Simulation summary

Ga2PAs (F-43m)
functional: PBEsol
a-axis lattice constant: 11.09 Å

ReCoB, (100) slab, ca. 8 Å thick
functional: PBEsol
a-axis lattice constant: 3.275 Å
length of lattice vector b: 6.424 Å
⟨d_NN⟩: 2.122 Å
height difference Δz between the highest and lowest atoms: 7.665 Å

Pt4P7Sb (R3), Sn substituting for P (site 2 of 3), 7.14% Sn
functional: PBEsol
a-axis lattice constant: 8.316 Å
c-axis lattice parameter: 9.973 Å
average nearest-neighbor distance at the 4-coordinate dopant site: 2.556 Å
relative variation of the volume per atom: 2.683 %

Cu5Zn2 (R-3m), Mn substituting for Zn, 12.5% Mn
functional: PBE
a-axis lattice constant: 2.625 Å
c-axis lattice parameter: 44.24 Å
average nearest-neighbor distance at the 12-coordinate dopant site: 2.622 Å
relative variation of the volume per atom: -0.144 %

rhombohedral In2O3, Ge_In center, 1-in-16 replacement
functional: LDA
a-axis lattice constant: 5.455 Å
c-axis lattice parameter: 14.36 Å
average nearest-neighbor distance at the 6-coordinate dopant site: 1.959 Å
relative variation of the volume per atom: -0.901 %

FeAs2 (Pnnm)
functional: PBEsol
a-axis lattice constant: 5.258 Å
length of lattice vector b: 5.924 Å
c-axis lattice parameter: 2.848 Å
expt.: a = 5.301, b = 5.986, c = 2.882 Å (diffraction, on the paper's own axes)

ordered GaAl0.5In0.5O3 (R3), Ti_Ga center (site 1 of 2), 1-in-8 replacement
functional: PBE
a-axis lattice constant: 5.163 Å
c-axis lattice parameter: 13.68 Å
average nearest-neighbor distance at the 6-coordinate dopant site: 2.041 Å
relative variation of the volume per atom: 1.019 %

CsCl-type HfCo
functional: PBEsol
remark: not the ground state
a-axis lattice constant: 3.123 Å
mass density: 12.94 g cm⁻³
⟨d_NN⟩: 2.705 Å
shortest nearest-neighbor distance: 2.705 Å
expt.: a = 3.164 Å (CsCl type)

GaAlN2 (Pmn21), As substituting for N (next to 1 Al and 3 Ga), 1 in 16
functional: PBEsol
a-axis lattice constant: 3.193 Å
length of lattice vector b: 5.539 Å
c-axis lattice parameter: 5.178 Å
average nearest-neighbor distance at the 4-coordinate dopant site: 2.271 Å
relative variation of the volume per atom: 4.931 %

ordered W0.4Mo0.6N (P-6m2), Hf_W center, 12.5% Hf doping
functional: PBEsol
a-axis lattice constant: 2.859 Å
c-axis lattice parameter: 14.21 Å
average nearest-neighbor distance at the 6-coordinate dopant site: 2.208 Å
relative variation of the volume per atom: 0.613 %

SrTiO3 (P4/mmm), N substituting for O (site 2 of 2), under +1% of biaxial strain in the (001) plane, 16.7% N
functional: PBEsol
a-axis lattice constant: 3.935 Å
c-axis lattice parameter: 3.930 Å
average nearest-neighbor distance at the 2-coordinate dopant site: 1.975 Å
relative variation of the volume per atom: 1.595 %

SrHfSb2 (R-3m), Ge_Sb center, 1-in-14 replacement
functional: r2SCAN
a-axis lattice constant: 4.273 Å
c-axis lattice parameter: 22.59 Å
average nearest-neighbor distance at the 6-coordinate dopant site: 2.988 Å
relative variation of the volume per atom: -1.071 %

Sn7Si (P3m1)
functional: r2SCAN
a-axis lattice constant: 4.540 Å
c-axis lattice parameter: 14.90 Å

InAlO3 (Imma), N_O center (3-fold site), 16.7% N doping
functional: PBE
a-axis lattice constant: 5.354 Å
length of lattice vector b: 7.733 Å
c-axis lattice parameter: 5.117 Å
average nearest-neighbor distance at the 3-coordinate dopant site: 2.062 Å
relative variation of the volume per atom: 2.864 %

InP, Se_P center, 1-in-16 replacement
functional: PBE
a-axis lattice constant: 6.000 Å
average nearest-neighbor distance at the 4-coordinate dopant site: 2.761 Å
relative variation of the volume per atom: 2.075 %

KAg2PS4 (I-42m), Mg_Ag center, 12.5% Mg doping
functional: PBEsol
a-axis lattice constant: 6.532 Å
c-axis lattice parameter: 8.172 Å
average nearest-neighbor distance at the 4-coordinate dopant site: 2.481 Å
relative variation of the volume per atom: -0.416 %

CSi5 (P-6m2), B_Si center (site 1 of 5), 10% B doping
functional: r2SCAN
a-axis lattice constant: 3.433 Å
c-axis lattice parameter: 18.01 Å
mean dopant–nearest-neighbour distance: 1.666 Å
relative variation of the volume per atom: -8.174 %

ZrC (R3m)
functional: rev-vdW-DF2
a-axis lattice constant: 3.296 Å
c-axis lattice parameter: 17.02 Å

ordered Hf0.5Zr0.25Ti0.25Si2 (Pm)
functional: LDA
a-axis lattice constant: 7.207 Å
length of lattice vector b: 3.604 Å
c-axis lattice parameter: 7.289 Å

Sc6GaTe2 (P-62m)
functional: PBEsol
a-axis lattice constant: 7.604 Å
c-axis lattice parameter: 3.894 Å

Sn4S5Te2Se (Cm), I substituting for Te, 16.7% I
functional: r2SCAN
a-axis lattice constant: 13.30 Å
length of lattice vector b: 7.650 Å
c-axis lattice parameter: 7.851 Å
average nearest-neighbor distance at the 4-coordinate dopant site: 3.183 Å
relative variation of the volume per atom: 0.333 %

InGa2Al3N6 (P3m1)
functional: PBE
a-axis lattice constant: 3.225 Å
c-axis lattice parameter: 15.80 Å

LiAg3O2 (Ibam)
functional: PBE
a-axis lattice constant: 6.065 Å
length of lattice vector b: 10.01 Å
c-axis lattice parameter: 5.733 Å
expt.: a = 5.974, b = 9.945, c = 5.694 Å (diffraction, on the paper's own axes)

HgZnSeTe (R3m)
functional: PBE
a-axis lattice constant: 4.377 Å
c-axis lattice parameter: 21.74 Å